First-principles data

Compound; Symmetry; System; Method; Remark; Calculated Eg (direct) [eV]; measured
GeSiSn(001) surface; C2/m, No. 12; d_slab = 5.3 Å, hydrogen termination; HSE06; -; 2.046; -
antifluorite Na2S; Fm-3m; (111) surface, 15.1 Å film; PBE+D3; -; 2.597; -
AlAs3Ga2; Imm2, No. 44; -; BLYP+D3(BJ); -; 0.622; -
NaSbTe2(11-20) surface; P3m1, No. 156; 10.4 Å thick; HSE06@PBE; doubtful: the cells may differ in a second way, such as a distortion that only some of them made, so their differences needn't come from the stated change; 1.139; bulk NaSbTe2 (alloy, Fm-3m): band gap = 0.47 eV
ferroelectric LiNbO3(11-20) surface; -; 7.8 Å thick; HSE06@PBE; -; 4.919; bulk LiNbO3 (R3c): smallest direct gap = 3.8 eV (single crystal, optical absorption)
HfS4Ti; Pc, No. 7; -; PBEsol; -; 0.589; -
P-AuBr; -; 2D slab, 3 ML; HSE06@PBE; -; 2.538; -
GdFeO3-type BaS3Zr(001) surface; -; 3.5 Å thick; PBE; -; 0.595; bulk BaS3Zr (distorted perovskite, Pnma): band gap = 1.81 eV (ceramic, 300 K, photoluminescence)